1. SrPbSiGeO6 (Pmmm): LAK calculated bandgap 1.4 eV
2. NiPt (R-3m): MACE-MPA-0 (machine-learned potential) atomic volume 14 Å³ per atom
3. TiHf2NbO8 (Cmm2): TPSS (remark: doubtful: it includes the strain energy of another functional's geometry) heat of formation -3.1 eV/atom
4. NaAg2 (Fd-3m), at 2.5 gigapascals: DFT (PBE) mean density of states in a window of roughly ±0.2 eV centred on E_F 0.279 states/eV per atom
5. Ti5CN4 (R-3m), +2% biaxial strain in the (0001) plane, other dimensions held: GFN1-xTB (tight binding) elastic strain energy 14.14 meV per atom, average in-plane stress (σ_xx + σ_yy)/2 (tensile > 0) 10.08 GPa
6. BaHfSi3O9 (P-6c2), +1.6% biaxial strain in the (0001) plane: HSE06@PBE calculated bandgap 6.3 eV
7. Ag2CrF6 (P-3m1): PBE+U lattice parameter a 9.826 Å, lattice parameter c 4.763 Å
8. ScLuAl2O6 (P-3m1): MACE-MPA-0 (machine-learned potential) lowest ω_opt(Γ) (< 0 if imaginary) 103.6 1/cm
9. Co (Fm-3m): r2SCAN meta-GGA mean density of states in a window of roughly ±0.2 eV centred on E_F 0.687 states/eV per atom, ⟨v_F⟩ 5.366 10⁵ m/s, electron spin polarization in an energy window around E_F -65.23 %, max. atomic spin moment m_s 1.952 Bohr magnetons; vs lab value: Co (cubic close-packed (fcc), nanocrystalline, Fm-3m): ordered moment 1.8 μB (film, 21.6 nm, for Co, 300 K, SQUID magnetometry)
10. Li7Mg (P-6m2), +1.6% biaxial strain parallel to (0001): DFT (PBEsol) (remark: doubtful: the k-mesh, or the interpolation on it, may be too coarse) atomic volume 21 Å³ per atom
11. Zr4Si3Ge (P2/m): PET-OMAD-S (machine-learned potential) lowest ω_opt(Γ) (< 0 if imaginary) -108.4 1/cm
12. InSb (P4/mmm): PET-MAD-S 1.6 (machine-learned potential) atomic volume 29 Å³ per atom; vs lab value: InSb (F-43m): volume 33.98 Å³/atom (diffraction)
13. calcite-type NiCO3, under uniaxial strain of +2% in the [11-20] direction, other dimensions fixed: r2SCAN meta-GGA (remark: doubtful) hole effective mass m_h* harmonically averaged over directions 3.322 m_0
14. InGe2SbSe5 (P3m1): rev-vdW-DF2 atomic volume 25 Å³ per atom
15. SrPbAsI (Pmm2): PBE+D3(BJ) heat of formation -0.7 eV/atom
16. Sn2Ge3Si3 (Cm), -1% uniaxial strain along [100]: DFT (PBEsol) longest Ge–X distance (X = first-shell neighbor) 2.624 Å, ⟨ε_⊥⟩ 0.192 %